First-principles data

## chalcopyrite copper aluminium diselenide [I-42d, tetragonal]
MACE-MPA-0 (machine-learned potential) results
volume: 22.3 Å³ per atom
lab value: volume 21.54 Å³/atom (diffraction)